First-principles data

HgCdAsBr (space group P2/m, monoclinic); r2SCAN+rVV10; volume 29.3 Å³/atom
Ag3Sn (space group Pm-3m, cubic); r2SCAN+rVV10; volume 18.5 Å³/atom [measured: Ag3Sn (Pmmn): volume 18.49 Å³/atom (diffraction)]
majindeite (Mg2Mo3O8); PBE0; volume 10.9 Å³/atom [measured: volume 10.93 Å³/atom (293 K, diffraction)]
LaPtTaO6 (space group P312, trigonal); r2SCAN meta-GGA; volume 13.9 Å³/atom
Hf5PtBi2 (space group I4/mcm); r2SCAN+rVV10; volume 21.4 Å³/atom
SrTeO3 (space group Pbca, orthorhombic); r2SCAN meta-GGA; volume 18.1 Å³/atom [measured: SrTeO3 (C2): volume 17.89 Å³/atom (295 K, diffraction)]
cubic ScB12; r2SCAN meta-GGA; volume 7.8 Å³/atom [measured: volume 7.80 Å³/atom (diffraction)]
Ti3Ru3As2P (space group P-62m, hexagonal); r2SCAN+rVV10; volume 14.3 Å³/atom
stannite Cu2CdSnS4; r2SCAN+rVV10; volume 20.9 Å³/atom
ZrBeBC (space group P-3m1); r2SCAN meta-GGA; volume 9.8 Å³/atom
delafossite AgTaN2; HSE06 hybrid DFT; volume 13.4 Å³/atom
ordered W0.75Mo0.25 (space group Pm-3n, cubic); r2SCAN+rVV10; volume 16.0 Å³/atom
Cs2AgVSe4 (space group Fddd, orthorhombic); r2SCAN+rVV10; volume 33.1 Å³/atom
CsBaVO4 (space group P2_12_12_1, orthorhombic); r2SCAN meta-GGA; volume 18.4 Å³/atom
MgTe (space group Fm-3m); r2SCAN meta-GGA; volume 26.3 Å³/atom [measured: MgTe (P63mc): volume 33.00 Å³/atom (diffraction)]
Zr4N3Cl2 (space group P-3m1, trigonal); r2SCAN+D4; volume 15.2 Å³/atom
ZrIn2 (space group I4_1/amd, tetragonal); r2SCAN+rVV10; volume 21.9 Å³/atom
Au3SbS3 (space group R3c, rhombohedral); r2SCAN meta-GGA; volume 22.9 Å³/atom
TaGe2 (space group P6222); r2SCAN meta-GGA; volume 16.0 Å³/atom [measured: volume 15.79 Å³/atom (diffraction)]
Ga7AlSb4As4 (space group Pm, monoclinic); r2SCAN+rVV10; volume 25.4 Å³/atom
LuHfNb3W3O20 (space group Cmm2, orthorhombic); r2SCAN+rVV10; volume 13.1 Å³/atom
CuHgZnAlSe4 (space group I-4, tetragonal); HSE06 hybrid DFT; volume 23.9 Å³/atom
Ta2Nb2V7Ge (space group P-3m1, trigonal); r2SCAN meta-GGA; volume 15.0 Å³/atom
Hg2SiSe4 (space group I4_1/a, tetragonal); r2SCAN+rVV10; volume 30.4 Å³/atom
BaPrAuS3 (space group Cmcm, orthorhombic); r2SCAN+rVV10; volume 25.2 Å³/atom
MnGe(BO3)2 (space group R-3, rhombohedral); r2SCAN+U; volume 9.2 Å³/atom
BaBe(CN2)2 (space group Pnma, orthorhombic); r2SCAN+rVV10; volume 13.6 Å³/atom
Ca8Pd (space group Fm-3m, cubic); DFT (PBEsol); volume 37.7 Å³/atom
LiAgIn2Se4 (space group I-4, tetragonal); r2SCAN meta-GGA; volume 27.2 Å³/atom
In2SnTe3 (space group P3m1); r2SCAN+rVV10; volume 35.2 Å³/atom
MgMnTeO6 (space group P312, trigonal); HSE06 hybrid DFT; volume 10.7 Å³/atom
VO2F (space group C2/m, monoclinic); r2SCAN+U; volume 13.6 Å³/atom